C13H9MnNO5 (Imma): theory against experiment

Volume
- calculated, r2SCAN+rVV10: 11.15 Å³/atom
- experiment: 11.56 Å³/atom (173 K, diffraction)